NbWTi2O8 in Pm, #6, point defect Vac_{O}⁰ (site 3 of 8), supercell size: 24 atoms by DFT-LDA -> density of states within about 0.4 eV of the Fermi level 0.487 states/eV per atom
Li4H8O4I3Cl in Pm, #6 by GGA-PBEsol -> density 3.095 g/cm³, mean distance to the nearest neighbour 1.505 Å, lattice constant a 5.848 Å, lattice constant b 8.002 Å, lattice constant c 5.921 Å, β of the conventional cell 92.26 °
Zn3S2Se in P3m1, neutral Zn vacancy (next to 4 S), 24-atom cell by DFT-LDA (remark: doubtful) -> net spin moment of the cell 0.401 μB, largest spin moment on one atom 0.045 μB
thortveitite-type magnesium diarsenate, point defect P_{O} (site 2 of 3), x_P = 7.14% by HSE06@PBE (remark: doubtful) -> theoretical widest gap near the Fermi level 1.243 eV
2H-NbSe2 in P63/mmc by r²SCAN+D3(BJ) -> lattice constant a 3.461 Å, lattice constant c 12.57 Å [lab value: a = 3.45 Å (2H)]
diamond-cubic Ge in Fd-3m, (001) surface, 7.1 Å film, hydrogen-capped by GGA-PBE -> electron affinity 3.45 eV
K2MgZnF6 in Fm-3m, #225 by GGA-PBE (remark: doubtful) -> hole mass (harmonic mean over directions) 4.589 m_e
SnGe2SiO8 in P-1, #2 by GGA-PBEsol -> bulk modulus 232 GPa
zinc blende aluminum monophosphide in F-43m, #216, point defect Al_{P}⁰, phosphorus-rich, 54 atoms/cell by GGA-PBE -> formation energy 5.52 eV
B20 RuGe in P213, (001) surface, 7.3 Å film by TPSS -> work function 4.56 eV
tetragonal moly disilicide by vdW-DF-cx (remark: doubtful: it includes the strain energy of another functional's geometry) -> formation energy -0.54 eV/atom [lab value: formation enthalpy = -132 kJ/mol (298 K, Knudsen effusion)]
lithium gallium disulfide (LiGaS2) in P3m1, #156, point defect Vac_{S}⁰ (next to 1 Ga and 3 Li), supercell size: 36 atoms by HSEsol -> theoretical widest gap near the Fermi level 2.126 eV, theoretical gap between filled and empty levels 2.126 eV [lab value: LiGaS2 (Pna21): optical gap = 4.02 eV (at 80 K, from a Tauc plot of absorption, on a single crystal)]